Measurements on Cr2O3 (R-3c) find an ordered moment of 2.8 μB (corundum, for Cr, neutron diffraction). GGA-PBEsol predicts that eskolaite (chromic oxide) has a largest atomic spin magnetic moment of 2.432 μB.

Experimentally, unstrained CuV2O6 (triclinic, P-1) has an ordered moment of 0.7 μB (for Cu, 0 K, powder neutron diffraction with NMR extrapolation). GGA-PBEsol predicts that triclinic copper(II) metavanadate [P1̄] (-1.5% biaxial strain in the (010) plane) has a largest atomic spin magnetic moment of 0.554 μB and an E_strained − E_unstrained of 4.692 meV atom⁻¹.

Measurements on NiO (R-3m) find an ordered moment of 2 μB (rhombohedral, for Ni, neutron diffraction). LDA+U predicts that rhombohedral nickel monoxide [R3̄m] has a largest atomic spin magnetic moment of 1.570 μB.

Measurements on InCrO3 (Pnma) find an ordered moment of 2.5 μB (for Cr, at 1.5 K, by neutron diffraction, on a polycrystal). TPSS gives orthorhombic InCrO₃ [Pna2₁] (spins alternating (001) planes) a largest atomic spin magnetic moment of 2.748 μB.

r²SCAN gives AlFeO3 [R3c] (remark: not the ground state) a largest atomic spin magnetic moment of 4.134 μB.

GGA-PBE gives monoclinic MnZnCl₂Br₂ [C2/m] (on the lattice of MnNiCl2Br2) a largest atomic spin magnetic moment of 4.311 μB.

PBE+U predicts that cubic AgTl₂CrF₆ [Fm3̄m] has a largest atomic spin magnetic moment of 2.930 μB.

Experimentally, unstrained CrF2 (monoclinic distorted rutile, P21/c) has an ordered moment of 3.6 μB (for Cr, neutron powder diffraction). PBEsol+U predicts that CrF2 [P21/c] (-1.2% biaxial strain in the (100) plane) has a largest atomic spin magnetic moment of 3.102 μB.

r²SCAN gives rhombohedral BiFeAl₂O₆ [R3] (remark: not the ground state) a largest atomic spin magnetic moment of 3.912 μB.

HSE predicts that cubic La₂MnSnO₆ [Fm3̄m] (at 10 GPa) has a largest atomic spin magnetic moment of 3.949 μB.

HSEsol predicts that Fe2Se3O9 [P63/m] (+3% uniaxial strain along [0001]) (remark: not the ground state) has a largest atomic spin magnetic moment of 4.220 μB.

PBE+U gives Ag2Mn3BiO8 [R-3m] a largest atomic spin magnetic moment of 3.620 μB.

LAK gives VO [I4/mmm] a largest atomic spin magnetic moment of 2.546 μB.

HSE gives Nb4VSe8 [P63/mmc] a largest atomic spin magnetic moment of 1.944 μB.

GGA-PBE predicts that monoclinic NaCoZr₂F₁₁ [C2/m] has a largest atomic spin magnetic moment of 2.709 μB.

GGA-PBEsol predicts that monoclinic KMnS₂ [C2/c] (+1.6% uniaxial strain along [100], other dimensions held) has a largest atomic spin magnetic moment of 1.684 μB.

r²SCAN gives trigonal La₃Ga₅VO₁₄ [P321] a largest atomic spin magnetic moment of 1.000 μB.

GGA-PBE predicts that rhombohedral Cs₄V₂Ga₇ [R3̄m] has a largest atomic spin magnetic moment of 2.570 μB.

r²SCAN gives monoclinic RbCr₂Mn₂O₈ [C2/m] a largest atomic spin magnetic moment of 3.060 μB.

GGA-PBE predicts that monoclinic HgMnS₂ [Cm] (on the lattice of CdMnS2) has a largest atomic spin magnetic moment of 3.972 μB.

In experiments on unstrained KNiF3 (perovskite, Pm-3m), the ordered moment is 1.9 μB (for Ni, neutron diffraction). vdW-DF-cx predicts that perovskite potassium trifluoronickelate (+1.5% biaxial strain in the (001) plane) has a largest atomic spin magnetic moment of 1.551 μB.

r²SCAN gives rhombohedral CdMnTe₂ [R3m] (remark: not the ground state) a largest atomic spin magnetic moment of 4.344 μB.

PBE+D3(BJ) gives trigonal Mo₃ReS₅Se₃ [P3m1] (+1.6% biaxial strain in the (0001) plane) (remark: doubtful) a largest atomic spin magnetic moment of 0.289 μB.

SCAN gives TaReSe3Te [P3m1] (at 6 GPa) (remark: doubtful) a largest atomic spin magnetic moment of 0.443 μB.